Cu2MnSn (Fm-3m, cubic) / r2SCAN meta-GGA / 450 nm reflectance 55 % / 550 nm reflectance 56 % / 633 nm reflectance 59 % / 650 nm reflectance 58 %
Rb3K2IrO6 (C2/m, monoclinic) / r2SCAN meta-GGA / (ρλ)_max (worst transport axis) 325 ×10⁻¹⁶ Ω m² / transport spin polarization Pt 100 %
ThOs2Si2 (I4/mmm, tetragonal) / r2SCAN meta-GGA / bulk modulus 191 GPa
Sr3Ni4As4 (Immm) / r2SCAN meta-GGA / (ρλ)_max (worst transport axis) 28.7 ×10⁻¹⁶ Ω m²
Ca4LaPd5 (P4/mmm) / r2SCAN meta-GGA / bulk modulus 61 GPa
GaTi4Se4S4 (F-43m) / r2SCAN meta-GGA / Bader volume averaged over Ga sites 14.7 Å3 / Bader volume averaged over Ti sites 9.7 Å3 / Bader volume averaged over Se sites 28.4 Å3 / Bader volume averaged over S sites 27.8 Å3
Ba4Pd3Pt (Pmm2, orthorhombic) / r2SCAN meta-GGA / αs (opaque sample) 54 % / light transmittance τv of a 10 nm layer 37 % / hyperbolic window width 0.00 eV / mean interband ε″ (800–2500 nm) 22
Ag2ScTe3 (C2/m, monoclinic) / r²SCAN+rVV10 / Te 5p electron count per atom (filled states) 4.6 / occupied Te 5p band centre relative to EF -2.27 eV
LaPd5 (P6/mmm, hexagonal) / r2SCAN meta-GGA / heat of formation -0.59 eV per atom
Sc4MgCu5 (P4/mmm) / r2SCAN meta-GGA / ⟨q_Bader⟩(Sc) 1.50 e / ⟨q_Bader⟩(Mg) 1.53 e / ⟨q_Bader⟩(Cu) -1.50 e
ZnV2Cl6 (C2/m, monoclinic) / r²SCAN+U+rVV10 / first-neighbor distance r(Zn–Cl) 2.46 angstrom / first-neighbor distance r(V–Cl) 2.49 angstrom
Ce(SO4)2·4H2O (Fddd) / r²SCAN+rVV10 / main component Vzz of the EFG tensor at Ce 14.6 ×10²¹ V/m² / Ce quadrupolar asymmetry parameter ηQ 0.35 / main component Vzz of the EFG tensor at S -1.43 ×10²¹ V/m² / S quadrupolar asymmetry parameter ηQ 0.67 / S quadrupolar coupling magnitude 2.39 MHz / highest zero-field quadrupole resonance frequency of the S nuclei 1.28 MHz
Sr2CdReO6 (C2/m) / HSE06 hybrid DFT / calculated minimum direct band gap 1.48 eV
USCl3 (Imma, orthorhombic) / r²SCAN+rVV10 / absolute local spin moment on U including SOC 1.03 μ_B
Lu2O2S (P-3m1, trigonal) / HSE06 hybrid DFT / calculated minimum direct band gap 4.24 eV / calculated band gap in the presence of spin-orbit coupling 4.12 eV [lab value: band gap 4.48 eV (powder, diffuse reflectance), optical gap 4.48 eV (at an unstated temperature, by diffuse reflectance, on a powder)]
RbK2LaF6 (R3, rhombohedral) / r2SCAN meta-GGA / calculated Eg 6.86 eV